Calculated properties

Y3Ni8Ag (Cm), neutral Y-on-Ni antisite defect (Y_Ni) (site 2 of 4), 36-atom cell by r2SCAN meta-GGA => mean outward shift of the defect site's first shell of neighbours 0.089 Å, largest shift of a host atom 0.174 Å
Ge5Si7 (P2), neutral Li interstitial (Li_i), 48-atom cell by r2SCAN meta-GGA => largest shift of a host atom 0.086 Å
Nb2Mo4IrAl (Pm), neutral Ir-on-Nb antisite (site 1 of 2), 32-atom cell, from the pure elements by HSE06 hybrid DFT (remark: doubtful: it includes the strain energy of another functional's geometry) => formation energy -0.23 eV
CsAgSe4(010) (P212121), 8.9 Å film by MVS (remark: doubtful: the cell's symmetry or starting geometry may have kept it from a lower structure) => calculated smallest direct gap 0.641 eV [lab value: bulk CsAgSe4 (P212121): band gap = 1.63 eV (optical diffuse reflectance)]